With PBEsol, we obtain for CuAu-ordered Ga0.5Al0.5N a cell length a of 3.142 Å, a c lattice constant of 4.424 Å, a density of 4.741 g/cc, an average nearest-neighbor distance ⟨dNN⟩ of 1.908 Å, a minimum first-shell coordination distance d_min of N of 1.895 Å and a largest N–ligand distance in the first coordination shell of 1.948 Å.

With GW (G₀W₀@LDA), we obtain for yttrium tantalate (YTaO4) in #65 a calculated VBM–CBM gap of 4.50 eV. Measurements on YTaO4 (phase not stated) find an optical gap of 5.0 eV (luminescence excitation spectrum).

With PBEsol, we obtain for GaAlB2N4 in #8 (ε_[001] = -3%, uniaxial) a cell length a of 10.48 Å, a length of lattice vector b of 2.849 Å, a c lattice constant of 4.864 Å, a density of 4.451 g/cc, an average nearest-neighbor distance ⟨dNN⟩ of 1.658 Å and a minimum first-shell coordination distance d_min of B of 1.502 Å.

With TPSS, we obtain for Hf2WMo3N6 in #156 a calculated VBM–CBM gap of 0.00 eV.

Calculations on GeSc2Se2Te2 in R-3m with PBEsol yield a calculated VBM–CBM gap of 0.00 eV.

With PBEsol, we obtain for ilmenite-type manganese metagermanate (+1.6% biaxial strain parallel to (0001)) a volume per atom of 10.6 Å³/atom. Experiment gives unstrained MnGeO3 (Pbca) a volume of 12.07 Å³/atom (diffraction).

With PET-OMat-S+D3(BJ) (machine-learned potential), we obtain for gallium antimonide (GaSb) (-0.75% biaxial strain parallel to (110)) a lowest optical phonon frequency at Γ (imaginary shown as negative) of 223.9 cm-1.

Calculations on SbNbO4 in #2 with PBEsol (remark: doubtful: it relaxed to a cell whose proportions differ from the given one's by over 8%) yield a low-frequency dielectric constant of 37.0.

With rev-vdW-DF2, we obtain for VSiCSn in #160 a magnetic moment per atom of 0.34 Bohr magnetons per atom.

Calculations on BiSbSe2Te in #160 with PBEsol yield an electron effective mass of 0.20 m0.

With HSE06@PBE, we obtain for PbSiC2 in #156 (-2% biaxial strain parallel to (0001)) a calculated VBM–CBM gap of 1.22 eV.

Calculations on Mo3Ir3Ge2Si in #174 with LAK yield a density of states within about 0.2 eV of the Fermi energy of 0.822 states/eV per atom.

Calculations on RbCsPtI6 in #216 with PET-OMat-S (machine-learned potential) yield a formation energy of -0.95 eV per atom.

Calculations on Pb2TiSnO6 in #25 (shear strain of +1.12% between the [100] and [001] directions) with PBEsol yield an electron effective mass of 0.65 m0.

With PBEsol+D3, we obtain for ordered Ga0.75Al0.25Sb in #156 a volume per atom of 28.3 Å³/atom.

Calculations on InGaAl2Sb4 in #8 with r2SCAN yield a volume per atom of 30.7 Å³/atom.

Calculations on Be2YNbSi2 in P-3m1 with r2SCAN yield a calculated VBM–CBM gap of 0.00 eV.

Calculations on CuCo2Ni in #25 (shear strain of +1.12% between the [100] and [001] directions) with EAM (force field) yield a strain-induced change in total energy of 0.279 meV per atom and a stress in shear of 0.707 GPa.

Calculations on TlGaAlP3 in #44 with PBE yield a volume per atom of 23.1 Å³/atom.

Calculations on rock-salt calcium telluride (ε_[001] = +1%, uniaxial) with PBEsol yield a density of 4.422 g/cc, an average nearest-neighbor distance ⟨dNN⟩ of 3.146 Å, a minimum first-shell coordination distance d_min of Ca of 3.146 Å, a largest Ca–ligand distance in the first coordination shell of 3.181 Å and a mean transverse strain ε_trans of -0.128 %. Experiment gives unstrained CaTe (B1, Fm-3m) a density of 4.33 g/cm³.

With PBEsol, we obtain for BaCaMgTeO6 in F-43m (remark: without LO-TO splitting) a top zone-centre optical mode of 768 cm-1.

Calculations on SrCaCu2O4 in #139 with PBE yield a cell length a of 5.539 Å, a c lattice constant of 6.696 Å, a density of 5.154 g/cc, an average nearest-neighbor distance ⟨dNN⟩ of 2.113 Å, a minimum first-shell coordination distance d_min of O of 1.958 Å and a largest O–ligand distance in the first coordination shell of 1.958 Å.

Calculations on MgSnZn2O4 in #12 (under 8 GPa) with HSE06@PBE yield a calculated direct band gap of 1.681 eV.

With r2SCAN, we obtain for LiGaMo2O8 in #2 (-1.2% biaxial strain parallel to (010)) a low-frequency dielectric constant of 9.8.

Calculations on cadmium selenide (CdSe) in #186 with PBEsol yield a hole effective mass (harmonic mean over directions) of 0.136 m0. In experiments on CdSe (wurtzite, P63mc), the hole mass is 0.63 m_e (density-of-states, valence band v1).

Calculations on Co6TiSiGe5 in #183 (ε_[0001] = +1.5%, uniaxial) with PBEsol yield a volume per atom of 12.4 Å³/atom.

Calculations on HfNbN2 in P3m1 with MACE-MPA-0 (machine-learned potential) (remark: doubtful: it relaxed to a cell whose proportions differ from the given one's by over 8%) yield a modulus of rigidity (Hill average) of 38.61 GPa, a VRH-averaged elastic modulus E of 108.9 GPa, a single-crystal elastic constant C11 of 269.9 GPa, a single-crystal elastic constant C12 of 178.0 GPa, a single-crystal elastic constant C13 of 184.2 GPa and a single-crystal elastic constant C33 of 213.4 GPa.

With PBE, we obtain for CsAgMoS4 in F-43m an electron effective mass of 1.51 m0.

Calculations on Pd2BiSb in P-6m2 with PBE yield a formation energy of -0.35 eV per atom.

Calculations on Ba2TiMoO6 in #123 (-1% biaxial strain parallel to (001)) with PBE yield an εzz (z normal to the (001) plane) of 0.811 %.

With PBE, we obtain for tetragonal calcium titanate in #140 (ε_[100] = +1.5%, uniaxial) a strain-induced change in total energy of 1.753 meV per atom and a σ (uniaxial, tension positive) of 3.328 GPa.

Calculations on ordered Cd0.25Zn0.75O in #8 (P1 configuration, 46% heteroatomic pairs) with MACE-MPA-0+D3(BJ) (machine-learned potential) yield an energy difference ΔE with respect to the Cm ordered configuration of -7.929 meV per atom.